| crystal | symmetry | case | method | remark | calculated energy gap [eV] | experiment |
|---|---|---|---|---|---|---|
| ordered Hg0.2Zn0.8Te | R3m | - | an optimally tuned hybrid with spin-orbit coupling | - | 1.38 | - |
| KPrMo2O8 | C2/c | - | HSEsol | 4f levels left out | 4.98 | - |
| ordered CaZr0.5Ti0.5GeO5 | P-1 | start: r²SCAN | GW (G0W0@r2SCAN) | - | 5.64 | - |
| Ga4GeSb2Te | I-42m | - | HSE06 hybrid DFT | - | 0.83 | - |
| PtSi29N40 | P1 | - | HSE06 hybrid DFT | - | 1.74 | - |
| zinc-blende GaAs | F-43m | - | an optimally tuned hybrid with spin-orbit coupling | - | 1.23 | band gap 1.43 eV (zincblende) |
| Li2ZnSiTe4 | I-42m | - | HSE06+D3 | - | 1.92 | - |
| Hf3Ni4Ge4 | Immm | - | r2SCAN meta-GGA | - | 0.00 | - |
| La24ScTi7O48 | Cm | - | r2SCAN+U | - | 0.88 | - |
| stannite Cu2ZnSiSe4 | - | - | DD-r2SCANH with spin-orbit coupling | - | 1.52 | Cu2ZnSiSe4 (Pmn21): band gap 2.35 eV (roughly, a direct gap, at room temperature, by electrolyte electroreflectance, on a single crystal) |
| BSe | R-3m | - | HSE06+D3 | - | 2.43 | - |
| Ca3GeN | Pm-3m | - | r2SCANh | - | 0.00 | - |
| Cu2SiTe2S | Cmc21 | - | HSE06 hybrid DFT | - | 0.97 | - |
| Ga26VN27 | Fm-3m | - | r2SCANh | - | 1.63 | - |
| tetragonal LaVO4 | I41/amd | - | DD-RSH-CAM with spin-orbit coupling | - | 6.21 | LaVO4 (monoclinic monazite, P21/c): band gap 3.4 eV (powder, 300 K, diffuse reflectance) |
| beta-Ga2Se3 | Cc | - | r2SCANh | - | 2.20 | band gap 1.98 eV (β, 300 K, electrical) |
| KSrFe4As4 | P4/mmm | - | r2SCAN meta-GGA | - | 0.00 | - |
| BiGa2S4 | P4/nnc | - | r2SCAN+rVV10 | - | 2.85 | - |
| Sn2O3 | R-3 | - | DD-RSH-CAM with spin-orbit coupling | - | 3.88 | - |
| Ba5Cr5O14 | P-3m1 | - | HSE06 hybrid DFT | - | 1.93 | - |
| CdGa2Se2 | R-3m | - | HSE06 hybrid DFT | - | 0.58 | - |
| Ba2NiSn6 | Amm2 | - | r2SCAN meta-GGA | - | 0.00 | - |
| YSbOS2 | P4/nmm | - | HSE06 hybrid DFT | - | 0.20 | - |
| CuCdAlS3 | C2221 | - | HSE06 hybrid DFT | - | 2.41 | - |